## tetragonal VTiCN (P4/mmm), under +2.4% shear between [001] and [110]
SevenNet-0 (machine-learned potential) results
E_strain: 1.485 meV/atom
shear stress τ: 2.083 GPa

## ordered Ga2Se1.5Te1.5, isolated sheet
r2SCAN results
average electron effective mass: 0.27 mₑ

## AlB2-type lutetium diboride
LDA results
average DOS within approximately ±0.2 eV of the Fermi level: 0.298 states/eV per atom
⟨v_F⟩: 6.754 10⁵ m/s

## tetragonal NaCuH2O2 (P-4m2)
LDA results
remark: doubtful
average DOS within approximately ±0.2 eV of the Fermi level: 0.091 states/eV per atom

## CaF2-type nickel disilicide, (001) in-plane biaxial strain of +1.5%
LDA results
remark: without LO-TO splitting
highest Γ-point phonon frequency: 359 1/cm

## monoclinic ZrSn2GeSi2N8 (Pm), uniaxial strain ∥ [001]: -4.5%, transverse dimensions constant
LDA results
remark: doubtful
hole effective mass m_h* harmonically averaged over directions: 1.591 mₑ

## cubic Cu2AgIn (F-43m), in the unit cell of Li2AgIn
r2SCAN results
calculated energy band gap: 0.0 eV

## trigonal CaMg2Bi2 (P-3m1), under biaxial strain of +1% in the (0001) plane, other dimensions fixed
PET-OMAD-S (machine-learned potential) results
remark: without LO-TO splitting
highest Γ-point phonon frequency: 226 1/cm

## tetragonal PdPb2 (I4/mcm)
WC results
V/N: 24 Å3/atom
measured: volume 22.95 Å³/atom (diffraction)

## tetragonal hafnia (P4_2/nmc)
HSEsol results
calculated energy band gap: 6.2 eV
measured: HfO2 (phase not stated): band gap 5.68 eV

## KCsClI (P4/mmm)
GLLB-SC results
average electron effective mass: 0.45 mₑ

## BaLa3Sb3S (P-6m2)
PBE results
V/N: 40 Å3/atom

## GaBNP (P-6m2)
LDA results
average DOS within approximately ±0.2 eV of the Fermi level: 0.246 states/eV per atom

## NaBiTi2O6 (P4mm), +1.5% biaxial strain in the (001) plane
PW91 results
E_strain: 1.672 meV/atom
average in-plane stress (tensile positive): 1.484 GPa

## cubic Au3Ga (Pm-3m)
PBE results
average DOS within approximately ±0.2 eV of the Fermi level: 0.391 states/eV per atom
⟨v_F⟩: 8.765 10⁵ m/s
VRH shear modulus G: 13.20 GPa
E_VRH: 38.24 GPa
elastic tensor component C11: 131.7 GPa
elastic tensor component C12: 117.6 GPa

## rhombohedral RbLiTa2O6 (R32)
PBEsol results
average electron effective mass: 0.46 mₑ